Calculations on TlPbSeCl (#123) with r2SCAN+rVV10 yield an average volume per atom of 30.2 A^3/atom.

Calculations on RbUCl6 (#148) with r2SCAN+rVV10 yield an average volume per atom of 29.1 A^3/atom.

With r2SCAN, we obtain for BaPtAs (P213) an average volume per atom of 25.8 A^3/atom.

Calculations on AcGaO3 (#160) with r2SCAN+rVV10 yield an average volume per atom of 15.2 A^3/atom.

With r2SCAN, we obtain for ZnInAlO4 (#160) an average volume per atom of 11.2 A^3/atom.

Calculations on ilmenite-type zinc metatitanate (#148) with r2SCANh yield an average volume per atom of 10.2 A^3/atom.

With r2SCAN, we obtain for L21 Fe2CoSi (Fm-3m) an average volume per atom of 11.2 A^3/atom.

Calculations on delafossite-type copper tantalum nitride with r2SCAN yield an average volume per atom of 12.4 A^3/atom. Measurements on it find a volume of 12.38 Å³/atom (293 K, diffraction).

With r2SCAN+D4, we obtain for NbSeBr (#12) an average volume per atom of 24.8 A^3/atom.

Calculations on Mg3Cd (I4/mmm) with r2SCAN yield an average volume per atom of 21.7 A^3/atom.

With PBE, we obtain for CaPt4Cd4 (#139) an average volume per atom of 18.6 A^3/atom.

With r2SCAN, we obtain for ThZrF8 (#111) an average volume per atom of 12.7 A^3/atom.

Calculations on P2O3S2 (Ccc2) with r2SCAN+rVV10 yield an average volume per atom of 19.9 A^3/atom. In experiments on P2O3S2 (I-4c2), the volume is 20.20 Å³/atom (diffraction).

With r2SCAN+rVV10, we obtain for PbSnS2 (#160) an average volume per atom of 25.3 A^3/atom.

With r2SCAN+rVV10, we obtain for cubic potassium hexabromopalladate(IV) an average volume per atom of 29.3 A^3/atom.

Calculations on KAuI3 (#12) with r2SCAN+rVV10 yield an average volume per atom of 38.6 A^3/atom. Experimentally, KAuI3 (P21/c) has a volume of 39.01 Å³/atom (diffraction).

Calculations on sodium persulfate (#2) with r2SCAN yield an average volume per atom of 12.8 A^3/atom. Experiment gives it a volume of 12.66 Å³/atom (150 K, diffraction).

With r2SCAN+rVV10, we obtain for TaNbS6 (#2) an average volume per atom of 19.1 A^3/atom.

With HSE06+D3, we obtain for NH4BiI4 (C2) an average volume per atom of 24.4 A^3/atom.

With r2SCAN+rVV10, we obtain for LiAg4SbO4 (#13) an average volume per atom of 12.8 A^3/atom.

Calculations on NaScS2 (R-3m) with HSE06 yield an average volume per atom of 20.1 A^3/atom.

With r2SCAN+rVV10, we obtain for TaO2I (#63) an average volume per atom of 20.8 A^3/atom.

With r2SCAN+rVV10, we obtain for ThBiAs (#139) an average volume per atom of 27.9 A^3/atom.

With r2SCAN+rVV10, we obtain for ThP2 (#62) an average volume per atom of 21.8 A^3/atom.